| Compound | Symmetry | System | Theory | Remark | Result | observed |
|---|---|---|---|---|---|---|
| tetragonal As2 Co1 La1 Ni1 | #129 | - | r2SCAN with spin–orbit coupling | - | magnetic anisotropy constant -0.49 MJ/m³; magnetic anisotropy energy -0.26 meV per magnetic atom | - |
| hexagonal Ga3 Pt1 Ta2 | #194 | - | DFT-r2SCAN | - | field gradient Vzz (Pt) 7.92 ×10²¹ V/m²; field gradient's asymmetry (Pt) 0.00 | - |
| monoclinic Ag1 Au1 Ba1 Ge1 Se4 | #5 | - | r2SCAN+rVV10 | - | rms displacement along one axis at 0 K (Ag) 0.055 Å; rms displacement along one axis at 0 K (Ba) 0.045 Å; rms displacement along one axis at 0 K (Au) 0.043 Å; rms displacement along one axis at 0 K (Ge) 0.043 Å; rms displacement along one axis at 0 K (Se) 0.047 Å | - |
| β-Ta2N(10-10) on top of cubic Bi4Si3O12(100) | - | - | r2SCAN+rVV10 with HSE06 band edges | this method failed a lab check: a barrier's change between two metals on one substrate | electron barrier 1.92 eV | - |
| R-3m Bi2Te3(0001) on Pnma La2TiO5(001) | - | - | r2SCAN+rVV10 with HSE06 band edges | - | valence offset (film less substrate) 1.09 eV; conduction offset (film less substrate) -3.92 eV | - |
| rhombohedral Sb2 Sn1 Te4 | #166 | - | r2SCAN+rVV10 | - | field gradient Vzz (Sn) 0.33 ×10²¹ V/m²; field gradient Vzz (Sb) -0.44 ×10²¹ V/m²; field gradient's asymmetry (Sb) 0.00; quadrupole coupling size (Sb) 5.78 MHz; highest NQR line (Sb) 1.74 MHz | - |
| α-titanium aluminium carbide 312 | - | - | HSE06 with spin–orbit coupling | - | undoped Seebeck coefficient with scattering by density of states (300 K) 6 μV/K | - |
| orthorhombic calcium metaplumbate | - | - | r2SCAN with spin–orbit coupling | The undoped crystal's own electrons and holes change the coefficient by 10 μV/K or more up to 10¹⁸ per cm³ at 900 K, and the second set's often at heavier doping and lower temperature too. Those values hang on the gap, and on giving electrons and holes the same relaxation time. r2SCAN usually makes a gap too narrow. HSE06 gives these bands a gap of 1.70 eV | undoped conductivity over relaxation time (600 K) 5.9e-05 ×10¹⁸ per Ω m s | - |
| orthorhombic B2 Ce1 Ir2 | #70 | 193Ir nuclear gamma resonance (NGR) spectrum | DFT-r2SCAN | - | quadrupole splitting (Ir) 3.51 mm/s; field gradient Vzz (Ir) 21.8 ×10²¹ V/m²; field gradient's asymmetry (Ir) 0.52 | - |
| monoclinic Bi3 In5 S12 | #12 | free holes | HSE06 with spin–orbit coupling | - | highest power factor over relaxation time (900 K) 9.2 ×10¹⁰ W/(m K² s) | - |
| La2Co2O3Se2 | I4/mmm | - | DFT-HSE06 | - | theoretical band gap 3.32 eV | optical gap = 1.4 eV (powder, absorption onset) |
| monoclinic Cl4 Mn1 Na1 Tl1 | #11 | - | r2SCAN with spin–orbit coupling | - | orbital moments (spins along [403], Mn) 0.005 μB; orbital moments (spins along b, Mn) 0.006 μB | - |
| wolframite-type GaTaO4 | P2/c | W on Ta's site | r2SCAN with HSE06 band edges | - | zero phonon line (hole capture at charge 0) 3.97 eV; relaxation energy (hole capture at charge 0) 0.93 eV; mean phonon energy (hole capture at charge 0) 83 meV; lower bound on the Huang Rhys factor (hole capture at charge 0) 11.1; classical barrier to nonradiative capture (hole capture at charge 0) 2.50 eV; emission peak if radiative (hole capture at charge 0) 3.04 eV | - |
| tetragonal Au1 Bi1 O1 Te1 | #129 | - | DFT-r2SCAN | - | quadrupole coupling size (Au) 26.5 MHz; highest NQR line (Au) 13.3 MHz | - |
| monoclinic Cl8 Eu1 Fe2 | #13 | - | r2SCAN+U+rVV10 shifted to the HSE06 gap | - | direct absorption at 589 nm 5.9 per μm | - |
| orthorhombic Ag1 Au1 Zr1 | #44 | 197Au nuclear gamma resonance (NGR) spectrum | DFT-r2SCAN | - | quadrupole splitting (Au) 0.56 mm/s; field gradient Vzz (Au) 4.76 ×10²¹ V/m²; field gradient's asymmetry (Au) 0.80 | - |